| formula | symmetry | case | functional | remark | result | measured |
|---|---|---|---|---|---|---|
| C1 Cr3 Hf2 N4 | R-3m | at the lattice parameters of Hf2Ti3CN4 | rSCAN | - | average DOS within approximately ±0.2 eV of the Fermi level 0.206 states/eV per atom; spin polarisation near the Fermi level 25.75 %; largest local spin magnetic moment μ_spin 2.922 μB | - |
| Cl2 Mo1 N2 W1 | P-6m2 | - | PBE+D3(BJ) | - | calculated E_gap 0.00 eV | - |
| minrecordite CaZnC2O6 | - | - | GGA-PBEsol | - | me* 1.02 m₀ | - |
| MgGeO3 | R3m | - | LDA | doubtful | average DOS within approximately ±0.2 eV of the Fermi level 0.055 states/eV per atom | - |
| GeSe2 | I-42d | +4.5% uniaxial strain along [001] | GGA-PBEsol | - | atomic volume 26.8 A^3/atom | - |
| cubic Rb2MnF6 | - | under biaxial strain of +1.6% in the (111) plane | GGA-PBEsol | - | atomic volume 17.2 A^3/atom | unstrained Rb2MnF6 (Fm-3m): volume 16.64 Å³/atom (diffraction) |
| Mn2Fe5Pt | Amm2 | on the lattice of Mn2Fe5Ni | revPBE | - | average DOS within approximately ±0.2 eV of the Fermi level 1.267 states/eV per atom; spin polarisation near the Fermi level 11.40 %; largest local spin magnetic moment μ_spin 2.310 μB | - |
| Cs3SbAsI9 | P3m1 | - | GGA-PBE | doubtful | hole effective mass mh* harmonically averaged over directions 1.415 m₀ | - |
| K1 Nb1 O3 | Pm-3m | under biaxial strain of -0.75% in the (110) plane | GGA-PBE | - | atomic volume 12.9 A^3/atom | unstrained K1 Nb1 O3 (P4mm): volume 12.98 Å³/atom (diffraction) |
| Rh2 S3 | R-3c | - | vdW-DF | without LO-TO splitting | top zone-centre optical mode 389 cm⁻¹ | - |
| Al1 I2 Pd5 | - | 2D sheet, uniaxial strain εyy = +1.5%, y in-plane and ⊥ shortest lattice vector | MACE-MPA-0 (machine-learned potential) | - | lowest zone-center optical phonon frequency (negative if imaginary) 54.74 cm⁻¹ | - |
| As2 Mn1 Pb1 | R3m | under 4 GPa pressure | GGA-PBE | - | net magnetic moment μ 0.89 μB per atom | - |
| O6 Si2 Ti1 | C222 | under biaxial strain of -3% in the (001) plane | GGA-PBE | - | ΔE vs. the undeformed cell 10.21 meV/atom; average of the two in-plane principal stresses (tension taken as positive) -3.248 GPa | - |
| Ge1 N4 Si1 Zn2 | P21 | under biaxial strain of +3% in the (100) plane | GGA-PBE | - | atomic volume 11.6 A^3/atom | - |
| Br1 Cs1 I5 Pb1 Rb1 | Imm2 | - | r²SCAN | doubtful: it includes the strain energy of another functional's geometry | formation energy -1.16 eV atom⁻¹ | - |
| ordered Ga2Se1.5Te1.5 | Pm | - | r²SCAN | doubtful: the gap is so narrow that the bands may be inverted | me* 0.25 m₀ | - |
| S2 Sb2 Sn1 Te2 | - | 2D sheet, ε_biax = +4% in plane | GGA-PBE | doubtful | electron affinity (EA) 5.06 eV | - |
| O8 P4 Zr7 | P-1 | - | GGA-PBE | - | formation energy -2.35 eV atom⁻¹ | - |
| Nb2CAl MAX phase | - | - | r²SCAN | - | ρ 6.412 g/cc; ⟨dNN⟩ 2.355 Å; lattice parameter a 3.104 Å; unit cell dimension c 13.96 Å; average of the 6 shortest interatomic distances from the Al site 2.870 Å | density 6.5 g/cm³ (theoretical density from lattice parameters), a = 3.107, c = 13.888 Å (X-ray diffraction) |
| beta-quartz GeO2 | P6222 | - | GGA-PBEsol | - | lattice parameter a 5.380 Å; ρ 3.526 g/cc | GeO2 (rutile, P42/mnm): density 6.2777 g/cm³ (298 K, X-ray density) |
| Fe1 Na2 O3 | Cmc21 | under biaxial strain of +1% in the (001) plane | SevenNet-0 (machine-learned potential) | - | atomic volume 14.7 A^3/atom | - |
| GeSi2O6 | C222 | - | PBE+D3(BJ) | - | calculated E_gap 4.45 eV | - |
| Co2 Ta1 | Fd-3m | - | r²SCAN | - | net magnetic moment μ 1.04 μB per atom | - |
| TaW2Mo | P2/m | +1% uniaxial strain along [010] | GGA-PBEsol | - | atomic volume 16.0 A^3/atom | - |